Computed values

- La2AuO2 in I4/mmm, tetragonal: MACE-MPA-0 (machine-learned potential) average volume per atom 21.1 Å3/atom
- HfPd2Al in P63/mmc: PBEsol average volume per atom 16.6 Å3/atom
- SbTeBr in P21/m, monoclinic: LDA average volume per atom 32.3 Å3/atom
- BeZnPb2SbPAs2 in P1, triclinic: r2SCAN+SOC average volume per atom 25.6 Å3/atom
- HfMn2Pt9 in P-3m1, trigonal: PBEsol average volume per atom 15.0 Å3/atom
- CdPb3Sn2Se4Te2 in C2, monoclinic: r2SCAN average volume per atom 29.6 Å3/atom
- YHf2N3 in P-3m1, trigonal: SCAN+rVV10 average volume per atom 12.2 Å3/atom
- wurtzite MgTe, -3% strain applied along the [11-20] axis: BLYP average volume per atom 35.8 Å3/atom; vs observed: unstrained MgTe (P63mc): volume 33.00 Å³/atom (diffraction)
- CoNi in R-3m, rhombohedral: HISS average volume per atom 12.0 Å3/atom
- HgTe in F-43m, cubic: PET-OMat-S (machine-learned potential) average volume per atom 37.1 Å3/atom; vs observed: volume 34.01 Å³/atom (diffraction)
- TaRuNiZn in F-43m, cubic: LDA average volume per atom 13.4 Å3/atom
- MgCu4Sn in F-43m, cubic: LDA average volume per atom 13.6 Å3/atom